rhombohedral Bi, point defect Rh_Bi, 1 in every 32 substituted by optB88-vdW (remark: doubtful) => DOS within ~0.4 eV of EF 0.291 states/eV per atom
BaIrSnGe in P4/nmm by r2SCAN+D3(BJ) => calculated E_gap 0.0 eV
Y8Sb3Te4 in C2/m by SOGGA => DOS within ~0.4 eV of EF 0.487 states/eV per atom
CoCuInBi in Pmc2₁, (010) surface plane, 5.5-Å-thick slab by BEEF-vdW (remark: doubtful) => spin polarization ratio near the Fermi energy -33.61 %
MgTe in Fm-3m by DFT-r2SCAN => cell volume per atom 26 Å^3/atom; vs experiment: MgTe (P63mc): volume = 32.42 Å³/atom (diffraction)
MgHfRh₄Zn₂ in P4/mmm, point defect Hf_Rh×, 32-atom supercell by DFT-PBEsol => DOS within ~0.4 eV of EF 0.342 states/eV per atom
InGaAl₂S₄Se₂ in Cm by B1WC (remark: doubtful: it includes the strain energy of another functional's geometry) => formation energy referenced to the Cmc21 phases of InAlS₂Se and GaAlS₂Se 5.478 meV atom⁻¹
Sc₄Ru₇Ge₆ in Im-3m, point defect Ir_Ru (6-fold site), 1 in every 14 substituted by DFT-r2SCAN => energy of substitution -0.7 eV
Ta₂AlC MAX phase in P6₃/mmc, point defect Sb_Ta, 1 in every 16 substituted by r2SCAN+SOC => DOS within ~0.4 eV of EF 0.341 states/eV per atom
MoNiCu₂ in P4mm, (110) surface plane, 5.5-Å-thick slab by DFT-r2SCAN (remark: doubtful) => DOS within ~0.2 eV of EF 0.948 states/eV per atom
Cu₂CdGeSeTe₃ in Cm by DFT-HSE06 => cell volume per atom 27 Å^3/atom
Ti₂Pt₃S₅Se₅ in P3m1, point defect V_S× (site 3 of 5), 45-atom cell, chemical potentials of the pure elements by HSE06+D3(BJ) (remark: doubtful: it includes the strain energy of another functional's geometry) => defect formation energy 2.7 eV